First-principles data

| Compound | Symmetry | System | Method | Calculated band gap [eV] | experiment |
|---|---|---|---|---|---|
| NbPtGe | P63mc | on the lattice of ZrPtGe | DFT (LDA) | 0.00 | unstrained NbPtGe (Pnma): band gap = 0 eV (metallic, no gap) |
| vanadium tetraphosphide | No. 12 | - | DFT (LDA) | 0.00 | - |
| MgSnP2O8 | No. 12 | -0.5% equibiaxial strain in (100) | DFT (LDA) | 3.02 | - |
| MgCa3O4 | No. 215 | at the lattice parameters of MgCd3O4 | HISS | 5.49 | - |
| TlScF6 | No. 148 | external pressure of 10 GPa | HISS | 7.38 | - |
| K2NaLiTeSe | No. 24 | - | DFT-HSE06 | 3.08 | - |
| Si2CGe | Pmm2 | -2.25% uniaxial strain along [010] | vdW-DF | 0.00 | - |
| strontium hafnate | No. 148 | - | vdW-DF2 | 4.48 | SrHfO3 (cubic perovskite, Pm-3m): band gap = 6.1 eV |
| cubic boron nitride | - | - | DD-RSH-CAM | 6.67 | band gap = 6.2 eV (cubic, indirect) |
| HfPdCuIn | No. 216 | (110) in-plane biaxial strain of +4.5%, no out-of-plane cell relaxation | DFT-r2SCAN | 0.00 | - |
| Hg7S6Se | No. 160 | - | HSEsol+SOC | 0.00 | - |
| AlBP2 | No. 31 | - | evGW0@r2SCAN | 1.38 | - |
| In2PAs | R3m | +2% biaxial strain in the (0001) plane | DFT-HSE06 | 0.57 | - |
| Sr2AuAl | R3m | on the lattice of Sr2PdAl | DFT-HSE06 | 0.00 | - |
| Sn3MgO4 | No. 38 | - | DD-RSH-CAM | 1.79 | - |
| CsRb2I3 | No. 164 | - | DFT-HSE06 | 4.79 | - |